Simulation summary

Compound  Space group  System  Functional  Volume [Å³/atom]  experiment
rutile SnO2  #136  (001) in-plane biaxial strain of -0.8%  PBE+D3(BJ)  12.3  unstrained SnO2 (P42/mnm): volume 11.97 Å³/atom (diffraction)
Sc2LuAl3O9 (scandium lutetium aluminum oxide)  #65  -  GGA-PBE  9.8  -
LiNiF4 (lithium nickel fluoride)  #65  -  GGA-PBE  10.8  -
Sr2TiBiO6 (strontium titanium bismuth oxide)  #123  -  GGA-PBEsol  14.0  -
Pt4GeSi3  #6  uniaxially strained by -0.5% along [010]  GGA-PBE  15.7  -
intermetallic CuIn3  #71  -  MACE-MPA-0 (machine-learned potential)  23.2  -
LiMgH2 (lithium magnesium hydride)  #123  -  r²SCAN  11.9  -
Ag2CuSn  P3m1  at 10 GPa  PET-OMat-S (machine-learned potential)  16.8  -
HfTiO4 (hafnium titanium oxide)  #12  (010) in-plane biaxial strain of +1%  r²SCAN+D3(BJ)-ATM  12.9  -
Fe2MnAsO6  R3  -  PBE+U  10.8  -
Al4NP2As  #160  -  PET-MAD-S 1.6 (machine-learned potential)  18.4  -
Pb2NiWO6  Fm-3m  -2% uniaxial strain along [001]  GGA-PBEsol  12.2  -
Ga2ScInO6 (gallium scandium indium oxide)  #146  -  r²SCAN  10.9  -
Mg6AlSn  P-6m2  +1.5% biaxial strain in the (11-20) plane  GGA-PBE  22.3  -
hexagonal NiMnGe  #194  -  RPBE  13.1  -
YSc2Al2N5 (yttrium scandium aluminum nitride)  #166  ordered, space group R3m, 40% unlike pairs  GGA-PBEsol  10.6  -